AuC2Sc [Amm2] by SevenNet-l3i5 (machine-learned potential) (remark: doubtful: it relaxed to a cell whose proportions differ from the given one's by over 8%; without LO-TO splitting) → highest-frequency Γ mode without LO–TO splitting 1645 cm^-1
AgAl6CuNi4 [C2/m], on the lattice of Ti4CuAgAl6 by DFT-PBEsol (remark: without LO-TO splitting) → highest-frequency Γ mode without LO–TO splitting 299 cm^-1
ThSi2-type YSi2 [I41/amd], +3% uniaxial strain along [100] by DFT-PBEsol (remark: without LO-TO splitting) → highest-frequency Γ mode without LO–TO splitting 435 cm^-1
4H-Ag [P63/mmc], +2% biaxial strain in the (0001) plane, other dimensions held by PET-OMAD-S (machine-learned potential) (remark: without LO-TO splitting) → highest-frequency Γ mode without LO–TO splitting 167 cm^-1
wurtzite BeO [P6_3mc], +2% uniaxial strain along [1-100], other dimensions held by SG4 (remark: without LO-TO splitting) → highest-frequency Γ mode without LO–TO splitting 855 cm^-1; vs lab value: unstrained BeO (bromellite, P63mc): highest zone-centre phonon 1097 cm⁻¹ (Raman)
Pb5SrTe6 [C2/m] by MACE-MPA-0 (machine-learned potential) (remark: without LO-TO splitting) → highest-frequency Γ mode without LO–TO splitting 113 cm^-1
AuCoIn3 [P3m1] by MACE-MPA-0 (machine-learned potential) (remark: without LO-TO splitting) → highest-frequency Γ mode without LO–TO splitting 181 cm^-1
FeNbTa [Imma] by DFT (r2SCAN) (remark: without LO-TO splitting) → highest-frequency Γ mode without LO–TO splitting 345 cm^-1
Cd2MgTe5Zn2 [I-4m2] by DFT (r2SCAN) (remark: without LO-TO splitting) → highest-frequency Γ mode without LO–TO splitting 283 cm^-1
Sb2SiZr [Amm2] by PET-OMat-S (machine-learned potential) (remark: without LO-TO splitting) → highest-frequency Γ mode without LO–TO splitting 339 cm^-1
MgNiScZn [F-43m] by SOGGA (remark: without LO-TO splitting) → highest-frequency Γ mode without LO–TO splitting 286 cm^-1
Ca2InLaN [P4/mmm] by HISS (remark: without LO-TO splitting) → highest-frequency Γ mode without LO–TO splitting 244 cm^-1
BaNi3 [R-3m] by SevenNet-0 (machine-learned potential) (remark: without LO-TO splitting) → highest-frequency Γ mode without LO–TO splitting 233 cm^-1
SbInF6 [R-3] by DFT-PBEsol (remark: without LO-TO splitting) → highest-frequency Γ mode without LO–TO splitting 533 cm^-1
LuInNb2O8 [Cm] by MACE-MPA-0 (machine-learned potential) (remark: without LO-TO splitting) → highest-frequency Γ mode without LO–TO splitting 858 cm^-1
Al4As3Ga2Sb3 [Pmm2] by PET-OMAD-S+D3(BJ) (machine-learned potential) (remark: without LO-TO splitting) → highest-frequency Γ mode without LO–TO splitting 363 cm^-1
Cd3Se4Sn [I-42m], on the lattice of Cd3ZnSe4 by DFT (LDA) (remark: without LO-TO splitting) → highest-frequency Γ mode without LO–TO splitting 238 cm^-1
AsN2SZr4 [P-6m2] by MACE-MPA-0 (machine-learned potential) (remark: without LO-TO splitting) → highest-frequency Γ mode without LO–TO splitting 430 cm^-1
HgMgTe2 [P-4m2], +1% biaxial strain in the (001) plane by vdW-DF-cx (remark: without LO-TO splitting) → highest-frequency Γ mode without LO–TO splitting 243 cm^-1
LaLuO3 [P-6m2] by r²SCAN+D3(BJ) (remark: without LO-TO splitting) → highest-frequency Γ mode without LO–TO splitting 638 cm^-1
Al3As5Sb2 [I-4m2], at 3 GPa by MACE-MPA-0 (machine-learned potential) (remark: without LO-TO splitting) → highest-frequency Γ mode without LO–TO splitting 365 cm^-1
AlB2-type CaSi2 [P6/mmm] by hybrid DFT (HSE06) (remark: without LO-TO splitting) → highest-frequency Γ mode without LO–TO splitting 453 cm^-1; vs lab value: CaSi2 (layered Zintl phase, R-3m): highest zone-centre phonon 415 cm⁻¹ (powder, Raman spectroscopy)
Al2BaGa2O8Sr [P-3], +1% biaxial strain in the (0001) plane, other dimensions held by DFT-PBEsol (remark: without LO-TO splitting) → highest-frequency Γ mode without LO–TO splitting 888 cm^-1
zeta′-Au5Sn, at 10 GPa by PET-OMAD-S (machine-learned potential) (remark: without LO-TO splitting) → highest-frequency Γ mode without LO–TO splitting 161 cm^-1
C6CrMoSi4 [P3m1] by PET-OMat-S (machine-learned potential) (remark: without LO-TO splitting) → highest-frequency Γ mode without LO–TO splitting 789 cm^-1
ZrGaZn2 [I4/mmm] by hybrid DFT (HSE06) (remark: without LO-TO splitting) → highest-frequency Γ mode without LO–TO splitting 222 cm^-1
K2Li2SeTe [P4mm], +1.2% uniaxial strain along [110] by DFT (LDA) (remark: without LO-TO splitting) → highest-frequency Γ mode without LO–TO splitting 359 cm^-1
NiTa [P4/nmm], +1.5% biaxial strain in the (001) plane by hybrid DFT (HSE06) (remark: without LO-TO splitting) → highest-frequency Γ mode without LO–TO splitting 227 cm^-1
Sr4Se3Te [I4/mmm], on the lattice of Ba4Se3Te by DFT (r2SCAN) (remark: without LO-TO splitting) → highest-frequency Γ mode without LO–TO splitting 116 cm^-1
MoNbS3Se [P3m1], -0.75% uniaxial strain along [11-20] by GFN1-xTB (tight binding) (remark: doubtful: it relaxed to a cell whose proportions differ from the given one's by over 8%; without LO-TO splitting) → highest-frequency Γ mode without LO–TO splitting 366 cm^-1
Hf2N6Ti3Zr [C2/m], at 12 GPa by PET-OMat-S (machine-learned potential) (remark: without LO-TO splitting) → highest-frequency Γ mode without LO–TO splitting 584 cm^-1
AsRhTi [F-43m] by PET-OMat-S (machine-learned potential) (remark: without LO-TO splitting) → highest-frequency Γ mode without LO–TO splitting 250 cm^-1